DFT results

triclinic Cu2Mo3Se4 (space group No. 2) by r2SCAN meta-GGA -> average volume per atom 19.6 A^3/atom [expt.: volume = 18.30 Å³/atom (173 K, diffraction)]
orthorhombic SrNdCuS3 (space group No. 62) by r²SCAN+rVV10 -> average volume per atom 22.6 A^3/atom
UMoO5 (space group Pcca) by r²SCAN+U -> average volume per atom 14.0 A^3/atom [expt.: volume = 13.80 Å³/atom (293 K, diffraction)]
Sr8Pt8Te7SeO48 (space group P312) by r²SCANh -> average volume per atom 14.0 A^3/atom
CaGeO3 wollastonite (space group No. 2) by r2SCAN meta-GGA -> average volume per atom 14.5 A^3/atom [expt.: volume = 14.31 Å³/atom (diffraction)]
La2MgAl3 (space group R-3m) by r²SCAN+rVV10 -> average volume per atom 23.3 A^3/atom
monoclinic MgHf3N4 (space group No. 12) by r2SCAN meta-GGA -> average volume per atom 11.3 A^3/atom
tetragonal Sr4Ta3O10 (space group No. 139) by r²SCAN+rVV10 -> average volume per atom 13.6 A^3/atom
tetragonal Dy2AuBi4 (space group No. 115) by r²SCAN+rVV10 -> average volume per atom 28.1 A^3/atom
monoclinic ordered Mg0.5Cd0.25Zn0.25Se0.0625S0.9375 (space group No. 8) by r²SCANh -> average volume per atom 22.6 A^3/atom
orthorhombic TaNb2C2 (space group No. 71) by r2SCAN meta-GGA -> average volume per atom 13.1 A^3/atom
cubic ordered Sr0.25Ca0.75O (space group No. 221) by r²SCAN0 -> average volume per atom 14.6 A^3/atom